First-principles data

LaHfSbO6 (space group P312); HSE; theoretical minimum direct band gap: 5.248 eV
beta-dimagnesium silicide, ε_biax = -1% in the (111) plane; HSE; theoretical minimum direct band gap: 2.640 eV [experiment: unstrained Mg2Si (Fm-3m): smallest direct gap = 2.17 eV]
Cs2NaAsF6 (space group Fm-3m); GGA-PBEsol; theoretical minimum direct band gap: 4.660 eV
tetragonal titanium orthosilicate (space group I-4, tetragonal), ε_biax = -1.5% in the (001) plane; HSE12s (remark: doubtful: the result may owe much to the strain of another method's geometry); theoretical minimum direct band gap: 6.533 eV
rock salt calcia, ε_biax = -2% in the (111) plane; HSE; theoretical minimum direct band gap: 5.612 eV [experiment: unstrained CaO (NaCl type, Fm-3m): smallest direct gap = 6.88 eV (single crystal, 2 K, direct gap at X point)]
triclinic NS2O (space group P-1, triclinic), under an applied pressure of 4 GPa; rMS-RPBEl; theoretical minimum direct band gap: 2.278 eV
monoclinic SnPbZn2SeTe3 (space group Pm, monoclinic); HSE; theoretical minimum direct band gap: 1.048 eV
rhombohedral GeBi2Te4 (space group R-3m, rhombohedral); optB86b-vdW; theoretical minimum direct band gap: 0.656 eV [experiment: band gap = 0.2 eV (0 K)]
rhombohedral PbLaZnNbO6 (space group R3, rhombohedral); RS-DDH; theoretical minimum direct band gap: 4.683 eV
tetragonal Cu2GaAlTe4 (space group I-42m, tetragonal), with the lattice vectors of Cu2InAlTe4; HSE; theoretical minimum direct band gap: 0.925 eV [experiment: Cu2GaAlTe4 (alloy, I-42d): band gap = 1.42 eV (nanostructure)]
MgBeHg2S4 (space group I-42m); r2SCANh; theoretical minimum direct band gap: 2.098 eV
Zn4AsPN6 (space group Cm); r²SCAN; theoretical minimum direct band gap: 2.898 eV